Computed values

In the lab, Ti2AlN (P63/mmc) shows a bulk modulus of 176.3 GPa (ultrasonic pulse echo). With PBEsol, Reuss's bound at 300 K, on the crystal relaxed again in that, we obtain for Ti2AlN MAX phase a compression modulus of 159 GPa. As measured, KEuGeS4 (P21) has a volume of 25.33 Å³/atom (167 K, diffraction). With optB88-vdW, we obtain for KEuGeS4 (space group P21) a cell volume per atom of 25.8 Å³ per atom. In experiments on MgCO3 (R-3c), the formation enthalpy is -1096 kJ/mol (trigonal). Calculations on magnesite (MgCO3) (space group R-3c) with optB86b-vdW yield a formation energy per atom of -2.19 eV atom⁻¹. Calculations on La3Te4 (space group I-43d) (geometry from r2SCAN plus rVV10 nonlocal correlation) with TASK yield a calculated band gap of 0.00 eV. Calculations on rock-salt EuS (space group Fm-3m) with optB88-vdW yield a Eu spin moment of 6.71 μB. Calculations on SrMn2As2 (space group P-3m1) with B3LYP yield a calculated band gap of 1.55 eV. In experiments on KF (Fm-3m), the volume is 19.11 Å³/atom (diffraction). Calculations on carobbiite (KF) with r2SCAN0 yield a cell volume per atom of 18.6 Å³ per atom. With hybrid DFT (HSE06), we obtain for SrGa2S4 (space group Fddd) a formation energy per atom of -1.31 eV atom⁻¹.